Computed values

At the DFT-r2SCAN level, CdBe3Te4 (I-42m) shows an E_f of -0.5 eV/atom. At the DFT-r2SCAN level, Sb(Te) (site 4 of 6) in Mg₂Cd₅HgTe₈ (Cm) (6.25% Sb) shows a unit-cell edge length a of 15.95 Å, a cell parameter along the b axis of 9.211 Å, a unit-cell parameter c of 8.043 Å, an avg. dopant–NN distance (4 neighbors) of 2.786 Å and a volumetric strain based on volume per atom of -0.134 %. At the r2SCAN+D3(BJ) level, Cl substituting for S (site 4 of 5) in Hf2TaS5Te (P3m1) (1 in 20) shows a density of states within about 0.4 eV of the Fermi energy of 0.390 states/eV per atom. According to DFT-PBEsol, Nᵢ (q = 0) in Ca₃InN₃ (Cmcm) (28-atom cell, from the pure elements) has a formation energy of 0.8 eV. According to DFT-HSE06, Ba₄GaO (Pmn2₁) (remark: doubtful: it includes the strain energy of another functional's geometry) has an E_f of -0.9 eV/atom. According to vdW-DF2, HfTi₂S₃Se₃ (Cm) (remark: doubtful: it includes the strain energy of another functional's geometry) has an E_f of -1.4 eV/atom. At the HISS+SOC level, the (110) surface of Ba4Sr3Ca2 (C2/m) (12.5 Å film) (remark: doubtful) shows a density of states within about 0.2 eV of the Fermi energy of 1.161 states/eV per atom. At the DFT-HSE06 level, Vac(Ge) (q = 0) in Ti₅Ge₂Si (Fmmm) (32-atom cell, from the pure elements) (remark: doubtful: it includes the strain energy of another functional's geometry) shows a formation energy of 3.1 eV. According to GW (G0W0@PBE), a (110)-oriented zircon scandium orthovanadate surface (4.8 Å film) has a computed band-gap energy of 5.9 eV. Experimentally, bulk ScVO4 (I41/amd) has an optical gap of 3.49 eV (77 K, lowest band of the luminescence excitation spectrum). According to DFT-HSE06, O substituting for N in Ga4N2PAs (Pmm2) (25% O) has a computed HOMO-LUMO gap of 0.000 eV. According to DFT-PBEsol, a (112̄0)-oriented FrK₂H₃ surface (P3̄m1) (4.1 Å film) has an electron affinity (EA) of 1.0 eV. At the DFT-PBEsol level, the (001) surface plane of aluminium (Al) (P4₁32) (10.4 Å film) shows an E_surf of 1.0 J m-2. In the lab, Al (Fm-3m) shows a mean surface energy of 1.14 J/m² (in ultra high vacuum or helium). At the DFT-HSE06 level, Pb₂CdSSe₂ (I4mm) shows a computed largest gap near EF of 0.444 eV and a computed HOMO-LUMO gap of 0.444 eV. According to DFT-HSE06, Na(Ga) (site 1 of 2) in α′-digallium trisulfide (Cc) (4.17% Na) has a unit-cell edge length a of 11.51 Å, a cell parameter along the b axis of 6.455 Å, a unit-cell parameter c of 7.063 Å, an avg. dopant–NN distance (4 neighbors) of 2.667 Å and a volumetric strain based on volume per atom of 1.042 %. At the r2SCAN+rVV10 level, Pd substituting for Ag in AgBC4N4 (P-43m) (1 in 4) shows a M_tot per cell of 1 Bohr magnetons and a maximum spin magnetic moment on a single atom of 0.769 Bohr magnetons. According to SevenNet-0 (machine-learned potential), Br(O) (site 3 of 3) in Ba₃La₄O₉ (R3) (1 in 18) has a substitution energy E_sub of 1.6 eV. According to PET-MAD-S 1.6+D3(BJ) (machine-learned potential), AgHg2InS4 (Cm) has a shear modulus (VRH average) of 10.75 GPa, an aggregate Young's modulus Y (VRH) of 30.17 GPa, a Poisson's ratio (Voigt–Reuss–Hill average) of 0.403, a vL (polycrystal) of 3.253 km/s, a vt (polycrystal) of 1.311 km/s and a ΘD (elastic) of 151.3 K. According to DFT (LDA), a (112̄0)-oriented Y₄ZnC₂Bi surface (P6̄m2) (9.1 Å film) (remark: doubtful: it includes the strain energy of another functional's geometry) has an E_surf of 1.2 J m-2. At the SevenNet-l3i5 (machine-learned potential) level, VCr₅W₂ (C2) shows a cell volume per atom of 13 A^3/atom. According to r2SCAN+rVV10, Nb(Sc) in ScZr₃Ru₄ (R3̄m) (1 in 4) has a density of states within about 0.4 eV of the Fermi energy of 0.272 states/eV per atom. At the DFT-r2SCAN level, Si(Ni) (q = 0) in Ta₂RuNiSi₂ (R3m) (24-atom cell) shows an average outward displacement of the defect's nearest neighbors of 0.069 Å and a maximum displacement of a host atom from its unrelaxed position of 0.125 Å. At the DFT-HSE06 level, a (100)-cut slab of Tl₂HSBr (about 12 Å thick (on the ordered crystal's own axes)) shows an IP of 5.3 eV. At the DFT-r2SCAN level, a neutral Ti vacancy in Ti2Pt2Pd (P4/mbm) (30-atom cell) shows an average outward displacement of the defect's nearest neighbors of -0.041 Å and a maximum displacement of a host atom from its unrelaxed position of 0.245 Å. At the r2SCAN+rVV10 level, the (110) surface of Fe5O8 (C2/m) (9.5 Å film) shows a magnetic moment of 1.5 μB/atom. According to MS0, W substituting for Al in chalcopyrite AgAlS2 (I-42d) (1 in 10) has a M_tot per cell of 0.998 Bohr magnetons and a maximum spin magnetic moment on a single atom of 0.644 Bohr magnetons. At the DFT-r2SCAN level, a (010)-oriented Nb₃Mo₂Ru surface (Cmmm) (20.2 Å film) shows an avg. NN distance rNN of 2.723 Å, a z_max − z_min of the slab's atomic positions of 18.03 Å and a minimum distance between any two atoms of 2.621 Å. According to DFT-PBEsol, a neutral S-on-Al antisite in RbAlS2 (Ama2) (48-atom cell) has a M_tot per cell of 1 Bohr magnetons and a maximum spin magnetic moment on a single atom of 0.247 Bohr magnetons. At the DFT-PBEsol level, a (11-20) film of NbPtCu (about 9 Å thick, with Ni for the outermost Cu) shows an avg. NN distance rNN of 2.555 Å, a vertical height h between the lowest and highest atoms of 6.523 Å and a separation between a replacement atom and the closest atom in the rest of the thin film of 2.538 Å. According to DFT-PBEsol, a (112̄0)-oriented CdTiTeO₆ surface (P312) (5.2 Å film) has an IP of 7.6 eV. According to DFT-r2SCAN, Si substituting for Sb in Al4Sb3P (P-43m) (16.7% Si) has a unit-cell edge length a of 5.938 Å, an avg. dopant–NN distance (4 neighbors) of 2.468 Å and a volumetric strain based on volume per atom of -2.959 %. At the PBEsol+DMFT level, L10 NiFe (P4/mmm) shows a max. long-lived d moment (PM state) of 2.232 Bohr magnetons and a maximum short-time (τ = 0) d-shell moment of 2.584 Bohr magnetons. According to DFT-r2SCAN, Sn substituting for Co in Co8PdS8 (I4/mmm) (1 in 16) has a unit-cell edge length a of 7.064 Å, a unit-cell parameter c of 10.14 Å, an avg. dopant–NN distance (4 neighbors) of 2.568 Å and a volumetric strain based on volume per atom of 4.175 %.